Computed values

In3GaTe2Se2 (P3m1), +0.8% biaxial strain in the (0001) plane by HSE06@PBE (remark: doubtful: a single step from semilocal orbitals may not be sound here) => computed direct gap E_g,dir 0.273 eV
MoHfO5 (Pm), uniaxial [100] strain of +3%, laterally clamped by PBE0@PBE => computed direct gap E_g,dir 3.748 eV
coesite (SiO2) by HSE06@PBE => computed direct gap E_g,dir 7.809 eV; vs observed: SiO2 (P42/mnm): optical gap = 8.75 eV (single crystal, 290 K, optical absorption threshold)
Cd2SnMgO4 (Pmm2), -0.8% biaxial strain in the (001) plane by PBE0@PBE => computed direct gap E_g,dir 3.225 eV
Rh2CdO4 spinel, at the lattice parameters of ZnRh2O4 by HSE06 => computed direct gap E_g,dir 2.962 eV
ordered ZnSe0.5Te0.5 (P3m1) by PBEsol => computed direct gap E_g,dir 0.468 eV; vs observed: ZnSe0.5Te0.5 (alloy, F-43m): band gap = 2.12 eV
mawbyite (H2PbFe2As2O10), ↑↓↑↓ spin stacking of (110) planes by HSEsol => computed direct gap E_g,dir 3.167 eV, max. atomic spin moment m_s 4.021 μB
MgSiO3 (C2/m), -1.5% equibiaxial strain in (100) by PBE0@PBE => computed direct gap E_g,dir 7.963 eV; vs observed: unstrained MgSiO3 (enstatite, Pbca): band gap = 8.8 eV (300 K, normal-incidence specular reflectance)
Ga3AlN4 (P3m1), -1.5% uniaxial strain along [0001] by GW (G0W0@PBE) => computed direct gap E_g,dir 3.414 eV; vs observed: Ga3AlN4 (alloy, P63mc): band gap = 3.95 eV (film, 106 nm, 300 K, spectroscopic ellipsometry)
As3N5 (Imm2), +2.4% equibiaxial strain in (100) by r2SCAN+rVV10 => computed direct gap E_g,dir 2.126 eV
TiSi3C4 (P3m1), +0.8% biaxial strain in the (0001) plane by TPSS => computed direct gap E_g,dir 1.468 eV
SnC (P3m1), at 4.5 GPa by PBE0@PBE => computed direct gap E_g,dir 2.207 eV
InAlAsSb (Pmm2), on the lattice of GaAlAsSb by HSE06+D3(BJ) => computed direct gap E_g,dir 1.272 eV
Sc2O2Se (I4/mmm) by HSE06 => computed direct gap E_g,dir 3.090 eV
Pb3Si3N8 (R3), on the lattice of Ge3Si3N8 by vdW-DF-cx => computed direct gap E_g,dir 1.544 eV
AlIn2P2As (P3m1), at the lattice parameters of In2GaP2As by HSE03 => computed direct gap E_g,dir 1.238 eV